Compound	Symmetry	measured	Functional	Remark	Bulk elastic modulus [GPa]
Ag9Ga2Sn	P-3m1	-	PET-MAD-S 1.6 (machine-learned potential)	-	75
MoSi2C3	Imm2	-	PET-OMat-S (machine-learned potential)	-	198
Sc2AlInN4	Cmmm, no. 65	-	optB88-vdW	-	189
Mg2Cd2HgTe2Se3	P1	-	PET-OMat-S+D3(BJ) (machine-learned potential)	-	44
Ag12Sn3Sb	Pmm2	-	SevenNet-l3i5 (machine-learned potential)	-	78
InGa2Al3P6	Cm, no. 8	-	GFN1-xTB (tight binding)	-	70
InGa2AlO6	R3	-	SevenNet-0 (machine-learned potential)	-	185
InGa2Al2As5	Cm, no. 8	-	PET-OMAD-S (machine-learned potential)	-	62
Ni3SnPbS2	R-3m	-	DFT (PBE)	-	61
Al5P4As	R3m, no. 160	-	DFT (PBE)	-	79
PdPt2Ni3Ge2Si	Pm	-	PET-OMat-S (machine-learned potential)	-	172
Bi8O8TeSe3	C2/m, no. 12	-	SevenNet-l3i5 (machine-learned potential)	-	75
Mg2Cd2ZnHg3Te8	Cm, no. 8	-	PET-MAD-S 1.6 (machine-learned potential)	-	39
Ga2AsSb	Pmc21	-	MACE-MPA-0+D3(BJ) (machine-learned potential)	-	61
fcc Co	-	bulk modulus 182 GPa (300 K)	DFT (PBEsol)	doubtful	244
Lu4S5O	C2, no. 5	-	MACE-MPA-0+D3(BJ) (machine-learned potential)	-	88